Simulation summary

| Formula | Symmetry | System | Method | Calculated energy gap [eV] | lab value |
|---|---|---|---|---|---|
| Cd₃Se₄Zn | P3m1 | -0.75% biaxial strain in the (0001) plane | PBE+D3(BJ) | 0.7 | - |
| GaO₃Sc | R3c | - | RPBE | 3.7 | - |
| Cu₂GePbS₄ | I4̄ | -2.4% biaxial strain in the (001) plane | DFT-PBEsol | 0.5 | unstrained Cu2GePbS4 (trigonal): band gap = 1.55 eV |
| OSSn | P4/nmm | - | PBEsol+U | 0.0 | - |
| GeHf₂O₈Si | I4̄m2 | - | DFT-PBEsol | 4.8 | - |
| GeHfO₈Zr₂ | Pmm2 | - | HSEsol | 2.2 | - |
| CdZnSe2 | R3m | - | DFT (LDA) | 0.4 | CdZnSe2 (alloy, F-43m): band gap = 2.1 eV (experimental value quoted from Adachi's 2009 compilation) |
| BiO₃Ti | R3m | on the lattice of BiAlO3 | DFT-PBE | 0.0 | - |
| BrIn | Cmcm | - | HSE06@PBE | 1.5 | band gap = 2.13 eV (single crystal, 2 K, wavelength-modulated absorption) |
| GeSb₂Te₄ | - | ultrathin sheet | DFT (LDA) | 0.4 | - |
| HgLiMg₂ | Fm3̄m | on the lattice of LiMg2Tl | rSCAN | 0.0 | - |
| BiLiO₃ | R3̄c | +1% biaxial strain in the (0001) plane | PBE0@PBE | 2.1 | unstrained BiLiO3 (Pccn): optical gap = 1.7 eV (diffuse reflectance) |
| O₇Os₂Sb₂ | Fd3̄m | - | DFT-PBEsol | 0.2 | - |
| Hg₂SSe | P4̄m2 | - | PBEsol+D3 | 0.0 | - |
| Cd₂SeTe | R3m | +1% biaxial strain in the (0001) plane | HSE06@PBE | 0.8 | - |
| O₄TiW | Imm2 | +2.4% biaxial strain in the (001) plane | r2SCAN+D3(BJ)-ATM | 0.0 | - |